| Compound | Symmetry | Case | Theory | Remark | Result | experimental value |
|---|---|---|---|---|---|---|
| ZrPtS4 | P-1 | - | PET-OMAD-S+D3(BJ) (machine-learned potential) | - | G_VRH 21.48 GPa; Young's modulus (Voigt–Reuss–Hill average) 55.80 GPa; highest Gamma-point phonon wavenumber of the calculated cell 375.7 cm-1; ΔE relative to the P2/m configuration -26.62 meV per atom; Voigt-Reuss-Hill Poisson ratio ν_VRH 0.299 | - |
| TaVNb2S8 | - | two-dimensional (2D) nanosheet | PBE | - | cell length a 6.717 Å; unit-cell parameter b 11.64 Å; average distance from each atom to its closest neighbor 2.435 Å; thickness between the outermost atoms 3.094 Å; d_min(S–first shell) 2.407 Å; maximum first-shell S–neighbour separation r_max 2.486 Å | - |
| cubic Tl2SeBr6 | Fm-3m | in the unit cell of K2SeBr6 | r2SCAN | - | calculated band-gap energy 1.89 eV | - |
| ScYAl2O6 | P4/mmm | at 20 GPa | PBEsol | - | average volume per atom 9.0 Å³/atom | - |
| rhombohedral CdZn3S3Se | R3m | - | HSE06@PBE | - | calculated E_g (direct) 2.568 eV | - |
| tetragonal ordered In0.5Ga0.5Se | I4/mcm | [100] axis strained uniaxially by +1.6% | LDA | - | average volume per atom 23.7 Å³/atom | - |
| rhombohedral InAlZnO4 | R3m | - | r²SCAN+D3(BJ)-ATM | - | average volume per atom 11.1 Å³/atom | - |
| YBr3 | C2/m | on the lattice of YCl3 | PBE+D3(BJ) | - | calculated band-gap energy 3.03 eV | - |
| monoclinic ordered Si0.5Ge0.5 | Cm | - | r2SCAN | - | formation enthalpy 0.03 eV/atom | - |
| tetragonal Ba6ZrSnO2 | P4/mmm | - | SCAN | - | density of electronic states g(E) within roughly 0.2 eV on either side of the Fermi level 1.154 states/eV per atom | - |
| orthorhombic ZrTi2SnO8 | Imm2 | - | PBE | - | average volume per atom 11.8 Å³/atom | - |
| trigonal VPtS2Se2 | P3m1 | - | LDA | - | magnetic moment 0.20 μ_B/atom | - |
| hexagonal NbMoCo6 | P-6m2 | - | r2SCAN | - | cell length a 5.085 Å; unit-cell edge length c 4.074 Å; mass density 9.874 g/cc; average distance from each atom to its closest neighbor 2.458 Å | - |
| orthorhombic InB2P3 | Cmcm | - | rev-vdW-DF2 | - | average volume per atom 18.8 Å³/atom | - |
| tetragonal ordered Cd0.5Hg2.5Sb2 | P-42m | - | BLYP | - | calculated band-gap energy 0.00 eV | - |
| tetragonal Fe2PBr | P4mm | opposite spins on successive (100) layers | PBE+D3(BJ) | - | average volume per atom 17.5 Å³/atom | - |
| monoclinic Hf2Ti3VN6 | Cm | [001] axis strained uniaxially by +1% | PBEsol | - | maximum first-shell Hf–neighbour separation r_max 2.242 Å; strain averaged over the two transverse directions -0.241 % | - |
| monoclinic HfO2 | P21/c | at 12 GPa | PBEsol | - | average volume per atom 10.5 Å³/atom | HfO2 (P21/c) at ambient pressure: volume 11.53 Å³/atom (diffraction) |
| KLiAu2S2 | Amm2 | - | r²SCAN+D3(BJ)-ATM | without LO-TO splitting | top zone-centre optical mode 338 cm-1 | - |
| rhombohedral InCu3O2 | R-3m | - | PBEsol | - | average volume per atom 15.4 Å³/atom | - |
| GaB5N3Sb3 | P3m1 | at 4.5 GPa | r²SCAN+rVV10 | - | density of electronic states g(E) within roughly 0.4 eV on either side of the Fermi level 0.207 states/eV per atom | - |
| hexagonal HgS | P6_3mc | - | WC | without LO-TO splitting | top zone-centre optical mode 293 cm-1 | HgS (P3121): highest zone-centre phonon 342 cm⁻¹ (Raman and infrared spectroscopy) |
| orthorhombic Ga2AlB2N5 | Imm2 | (001) plane strained biaxially by -2.4% | HSE06@PBE | - | calculated band-gap energy 4.02 eV | - |
| In | Im-3m | - | RPBE | - | DOS(E_F) 0.515 states/eV per atom | - |
| NiAs-type MoN | P63/mmc | +2.25% biaxial strain in the (0001) plane | PBEsol | - | density of electronic states g(E) within roughly 0.2 eV on either side of the Fermi level 0.474 states/eV per atom; ⟨v_F⟩ 6.832 10⁵ m/s; energy relative to the unstrained structure 19.95 meV per atom; average in-plane normal stress (+ tensile, − compressive) 14.38 GPa | - |
| monoclinic AuSO3 | P2_1/m | - | PBE+D3(BJ) | doubtful | β (conventional cell) 92.48 ° | - |
| rhombohedral Co2Cr3MnO8 | R-3m | - | PBE+U | - | average volume per atom 10.9 Å³/atom | - |
| monoclinic ordered CrAs0.5P3.5 | Cc | - | PBE | - | average volume per atom 15.8 Å³/atom | - |
| SnSi3O8 | C2/m | -2% biaxial strain in the (010) plane | PBE | - | average volume per atom 8.8 Å³/atom | - |
| tetragonal NiCoB2 | I-4m2 | - | PET-OMat-S (machine-learned potential) | - | average volume per atom 7.9 Å³/atom | - |
| trigonal Al2NCl | P3m1 | 8 GPa | LDA | doubtful | density of electronic states g(E) within roughly 0.4 eV on either side of the Fermi level 0.161 states/eV per atom | - |
| rhombohedral Lu4Ti3O12 | R-3 | - | PBEsol | - | hole effective mass (harmonic mean over directions) 0.902 m₀ | - |